First-principles data

monoclinic In2GaPSb2 (Cm, No. 8) by PBEsol -> volume per atom 29.2 A^3/atom
orthorhombic In4AuSb5 (Imm2, No. 44) by HSE06 -> volume per atom 33.8 A^3/atom
monoclinic Sn5Si7 (Cm, No. 8), 3 GPa by PBEsol -> a-axis lattice constant 11.43 Å, length of lattice vector b 4.027 Å, c-axis lattice parameter 13.50 Å, crystallographic density Dx 4.245 g cm⁻³, mean nearest-neighbour distance 2.422 Å, shortest center-to-vertex distance in the Si coordination polyhedron 2.311 Å
orthorhombic ScPtCu (Cmcm, No. 63) by PBEsol -> volume per atom 16.0 A^3/atom
orthorhombic PbGe2 (Imm2, No. 44) by r2SCAN -> formation enthalpy 0.18 eV atom⁻¹
tetragonal Hf2Si2TeSe (P4mm, No. 99) by r2SCAN-L -> N(E) within ~0.2 eV of EF 0.180 states/eV per atom
tetragonal Pd3Cd2 (I4/mmm, No. 139) by PET-OMat-S (machine-learned potential) (remark: without LO-TO splitting) -> maximum zone-center phonon frequency (no LO-TO splitting) 179 cm^-1
trigonal CdZn7S5Se3 (P3m1, No. 156) by r2SCAN+rVV10 -> calculated direct gap Eg,dir 1.341 eV
monoclinic Mg2BN2Cl (C2/c, No. 15), constrained to the Mg2BN2Br lattice by B3LYP (remark: without LO-TO splitting) -> maximum zone-center phonon frequency (no LO-TO splitting) 1709 cm^-1
tetragonal ScAl2N3 (I-4m2, No. 119), -1% axial strain in the [001] direction by r2SCAN -> strain energy 0.545 meV/atom, uniaxial stress (+ tensile, − compressive) -1.388 GPa
monoclinic Sr4GeSeI2 (P2/m, No. 10) by HSE06 -> calculated direct gap Eg,dir 0.676 eV
calcite (CaCO3) by r2SCAN -> volume per atom 12.3 A^3/atom; vs experiment: volume = 12.20 Å³/atom (diffraction)
RbHS (R3m), at 3 GPa by BEEF-vdW -> volume per atom 23.4 A^3/atom
tetragonal Rb2CdGeSe4 (I-42m, No. 121), constrained to the K2CdGeSe4 lattice by PBEsol -> frequency of the lowest Γ-point optical mode (negative values denote imaginary frequencies) 53.86 cm^-1, mean clamped-ion dielectric constant 6.054, directionally averaged long-wavelength refractive index 2.460, linear birefringence (e-ray index minus o-ray index) 0.343
orthorhombic MoGe (Cmcm, No. 63) by HSE06 -> N(E) within ~0.2 eV of EF 0.386 states/eV per atom, ⟨vF⟩ 4.293 10⁵ m/s
tetragonal BeCuAgGeS4 (I-4, No. 82) by LDA -> calculated energy gap 0.38 eV